DFT results

When PbSn2CdTe4 in Pmm2 is calculated with PBEsol, the formation energy is -0.29 eV per atom.
Experiment gives La2O2S (P-3m1) a formation enthalpy of -1724 kJ/mol (powder, average of compiled experimental values). When hexagonal La2O2S is calculated with MACE-MPA-0 (machine-learned potential), the formation energy is -3.29 eV per atom.
We ran HSE06 on Pb2Zn2SSe3 in P3m1 and found that its formation energy is -0.58 eV per atom.
We ran PBEsol on InAl2C in R-3m and found that its formation energy is 0.03 eV per atom.
When La2NiCu in P4/mmm is calculated with SevenNet-0 (machine-learned potential), the formation energy is -0.23 eV per atom.
We ran r²SCAN on La3AgN3 in P4/mmm and found that its formation energy is -1.21 eV per atom.
We ran PBEsol on Hf6InBi in Pm-3 and found that its formation energy is -0.11 eV per atom.
We ran r²SCAN+rVV10 on Pb2Ge3Se5 in R-3m and found that its formation energy is -0.34 eV per atom.
We ran PET-OMat-S (machine-learned potential) on Zr3Ti2Se10 in C2/m (remark: doubtful: it includes the strain energy of another functional's geometry) and found that its formation energy is -1.24 eV per atom.
Experimentally, Gd2WO6 (C2/c) has a formation enthalpy of -2824 kJ/mol. When Gd2WO6 in I-42m is calculated with PBEsol, the formation energy is -2.99 eV per atom.
When Co3PtNi2 in I41/amd is calculated with PET-OMat-S (machine-learned potential), the formation energy is -0.03 eV per atom.
We ran TM on KMn2F7 in Cmmm (remark: doubtful: it includes the strain energy of another functional's geometry) and found that its formation energy is -2.58 eV per atom.
When Ca8Te3SeF8 in C2/m is calculated with r²SCAN, the formation energy is -3.31 eV per atom.
When HNiTe2 in Pmn21 is calculated with HSE06 (remark: doubtful: it includes the strain energy of another functional's geometry), the formation energy is -0.09 eV per atom.
We ran rVV10 on Sn2GeTeSe3 in P1 (P1 ordered phase, 46% dissimilar pairs) (remark: doubtful: it includes the strain energy of another functional's geometry) and found that its formation energy is -0.25 eV per atom.
We ran r²SCAN+D3(BJ) on CuCdGaS3 in Cm (P1 ordered phase, 57% dissimilar pairs) and found that its formation energy is -0.75 eV per atom.
When Ti5CrSn2O in Cm is calculated with LAK (remark: doubtful: it includes the strain energy of another functional's geometry), the formation energy is -0.65 eV per atom.
We ran SevenNet-l3i5+D3(BJ) (machine-learned potential) on TiSHCl in R3m and found that its formation energy is -1.23 eV per atom.
When TaCo8 in I4/mmm (spin-polarized, FM) is calculated with PBEsol, the formation energy is -0.04 eV per atom.
We ran r²SCAN on HfAu4Cd in C2/m and found that its formation energy is -0.41 eV per atom.
When C2CuN2Se2 in C2/m is calculated with r²SCAN (remark: doubtful: it includes the strain energy of another functional's geometry), the formation energy is 0.43 eV per atom.
We ran PBEsol on HfTi3C4 in Pmmm and found that its formation energy is -0.10 eV per atom.
When Fe2CoPd3 in P2/m is calculated with optPBE-vdW, the formation energy is -0.01 eV per atom.
When AgAu8In3 in R3m is calculated with r²SCAN, the formation energy is -0.04 eV per atom.
When YAuOTe in Cmme is calculated with PBEsol, the formation energy is -1.84 eV per atom.
When Sn2ZrSe5Te in P3m1 is calculated with PET-OMat-S (machine-learned potential) (remark: doubtful: it includes the strain energy of another functional's geometry), the formation energy is -0.62 eV per atom.
When Hf2SiGeO8 in Cmmm is calculated with r²SCAN, the formation energy is -3.01 eV per atom.
When PbLa2Se3 in P-3m1 is calculated with RPA@r²SCAN, the formation energy is -1.58 eV per atom.
When HfZr3Ti3Sn in P3m1 is calculated with PET-MAD-S 1.6 (machine-learned potential), the formation energy is -0.12 eV per atom.
We ran LDA on Fe7Pt2Ni5 in P4/mmm (remark: doubtful: it includes the strain energy of another functional's geometry) and found that its formation energy is 0.00 eV per atom.
When Y2FeCoGe4 in C2 (C2 ordering) is calculated with PBEsol, the formation energy is -0.64 eV per atom.
When Mn3Ga4 in Immm is calculated with PET-OMat-S (machine-learned potential), the formation energy is 0.00 eV per atom.